Compound & Symmetry & Case & Method & Remark & Result & experiment \\
\hline
fcc palladium & - & - & PBE & - & volume 15.3 Å³/atom & volume 14.71 Å³/atom (diffraction) \\
zinc-blende silicon carbide & - & - & PBEsol & - & bulk modulus 222 GPa & bulk modulus 220 GPa (β) \\
InPS4 & I-4 & - & r²SCAN & doubtful & mean electron effective mass 0.40 m_e & - \\
NbV3 & Fm-3m & - & PBEsol & - & bulk modulus 189 GPa & - \\
Zr2HfC3 & I4/mmm & - & LDA & - & volume 12.3 Å³/atom & - \\
ScAgSe2 & P-3m1 & - & B3LYP & - & calculated smallest direct gap 2.220 eV & - \\
NaTlO2 & R-3m & under 3 GPa & PET-OMAD-S (machine-learned potential) & - & mean lattice thermal conductivity at 300 K 5.711 W/(m K); lattice thermal conductivity across the c axis at 300 K 6.312 W/(m K); lattice thermal conductivity along the c axis at 300 K 4.507 W/(m K); mean lattice thermal conductivity at 300 K with a single isotope of each element 5.718 W/(m K) & - \\
AgAl & I4_1/amd & - & PBEsol & - & volume 16.2 Å³/atom & AgAl (R-3m): volume 17.18 Å³/atom (diffraction) \\